DFT results

[Stillinger-Weber (force field)] ordered Hg0.6Zn0.4Te (I-4m2, No. 119), +2.4% uniaxial strain along [001], other dimensions held: total energy per atom referenced to zero strain = 3.452 meV per atom, σ (uniaxial, tension positive) = 1.456 GPa
[hybrid DFT (HSE06)] Ta4ZnGeC2 (P-6m2): calculated bandgap energy = 0.00 eV
[SevenNet-l3i5 (machine-learned potential)] NiIn2 (Fm-3m, No. 225): lowest ω_opt(Γ) (< 0 if imaginary) = 114.9 1/cm
[MS0] 1T-zirconium ditelluride, +1.5% uniaxial strain along [1-100]: density of states N(E) averaged over approximately EF ± 0.2 eV = 0.237 states/eV per atom, avg. Fermi velocity vF = 3.986 10⁵ m/s
[hybrid DFT (HSE06)] ordered Cd0.4Zn0.6S0.4Se0.6 (R3m, No. 160), +2% biaxial strain in the (11-20) plane: lowest ω_opt(Γ) (< 0 if imaginary) = 32.41 1/cm
[DFT (r2SCAN)] Sc2ZrZn6 (P6/mmm, No. 191): calculated density = 6.208 g/cc, nearest-neighbor distance averaged over all atoms = 2.643 Å, unit-cell edge length a = 7.470 Å, lattice parameter c = 3.174 Å, ⟨dNN⟩ (Zr site, 14-fold coordination) = 2.985 Å
[DFT-PBEsol] CdTlPSe (R3m, No. 160) (remark: without LO-TO splitting): highest Γ-point phonon frequency = 282 1/cm
[DFT-PBEsol] PtPd2In (P4/mmm, No. 123): Debye temperature from elastic constants = 274.6 K
[rVV10] Zr3PtSe8 (P-3m1, No. 164): C33 = 41.89 GPa, C44 = 13.14 GPa, isotropic Poisson ratio (VRH) = 0.241
[DFT (r2SCAN)] CaMg2Ni2 (I4/mmm, No. 139): E_form = -0.04 eV atom⁻¹
[SevenNet-0 (machine-learned potential)] Sr3AlPO3 (P63/mmc) (remark: without LO-TO splitting): highest Γ-point phonon frequency = 889 1/cm
[PET-OMat-S (machine-learned potential)] Nb3IrNi2 (P4/mmm, No. 123), on the lattice of Nb3IrPt2: lowest ω_opt(Γ) (< 0 if imaginary) = 65.21 1/cm
[PET-OMat-S (machine-learned potential)] ordered Sn0.25Si0.25Ge0.5 (P3m1, No. 156): average volume per atom = 25.9 Å^3/atom
[OFR2] ordered Ga0.5Al0.5BAs2 (Amm2, No. 38): average volume per atom = 18.0 Å^3/atom
[DFT (r2SCAN)] SrCaPdGa (Amm2, No. 38): unit-cell edge length a = 4.339 Å, unit cell dimension b = 4.451 Å, lattice parameter c = 11.46 Å, calculated density = 4.559 g/cc, nearest-neighbor distance averaged over all atoms = 2.842 Å
[DFT (r2SCAN)] Sc2HfIr2 (P-3m1): average volume per atom = 19.7 Å^3/atom
[MACE-MPA-0 (machine-learned potential)] MgScCu (P-62m, No. 189) (remark: without LO-TO splitting): highest Γ-point phonon frequency = 271 1/cm
[DFT-PBEsol] Ag2Ga2GeO6 (C2/m), at 3 GPa: lowest ω_opt(Γ) (< 0 if imaginary) = 66.71 1/cm
[DFT-PBEsol] La2InNiB2N2 (P-4m2, No. 115) (remark: without LO-TO splitting): highest Γ-point phonon frequency = 1056 1/cm
[DFT (r2SCAN)] Ga2Te2S (Cc, No. 9): average electron effective mass = 0.42 m_e
[DFT (r2SCAN)] SrYAgTe3 (Cmcm, No. 63): E_form = -1.43 eV atom⁻¹
[HISS] ordered Hg0.75Zn0.25Se0.25Te0.75 (Pmm2, No. 25), +0.8% biaxial strain in the (001) plane: calculated bandgap energy = 0.66 eV
[HISS] Ta2MnVPt4 (Cmmm, No. 65): calculated bandgap energy = 0.00 eV
[DFT (LDA)] ZrAu2Al (Fm-3m): density of states N(E) averaged over approximately EF ± 0.2 eV = 0.332 states/eV per atom, avg. Fermi velocity vF = 7.074 10⁵ m/s
[r²SCAN+D4] BaAgI3 (C2/m, No. 12): E_form = -1.55 eV atom⁻¹
[hybrid DFT (HSE06)] Sc2S (P-3m1, No. 164), +3.6% uniaxial strain along [1-100], other dimensions held: density of states N(E) averaged over approximately EF ± 0.2 eV = 0.852 states/eV per atom, avg. Fermi velocity vF = 2.846 10⁵ m/s, total energy per atom referenced to zero strain = 11.46 meV per atom, σ (uniaxial, tension positive) = 4.921 GPa
[rVV10] HfWMo2Te8 (C2): density of states N(E) averaged over approximately EF ± 0.4 eV = 0.572 states/eV per atom
[DFT (LDA)] chalcopyrite silver indium telluride: average volume per atom = 31.6 Å^3/atom; vs lab value: volume 33.02 Å³/atom (diffraction)
[DFT-PBEsol] TiTa3C2P2 (P3m1) (remark: without LO-TO splitting): highest Γ-point phonon frequency = 659 1/cm
[PET-OMat-S (machine-learned potential)] V6WO12 (R-3, No. 148): lowest ω_opt(Γ) (< 0 if imaginary) = 136.8 1/cm
[r²SCAN+D3(BJ)] ordered Mg0.5Zn0.5I1.5Br0.5 (P1, No. 1): lowest ω_opt(Γ) (< 0 if imaginary) = 41.60 1/cm
[hybrid DFT (HSE06)] YPd2Al3 (P6/mmm, No. 191), -1.5% biaxial strain in the (10-10) plane: average volume per atom = 17.2 Å^3/atom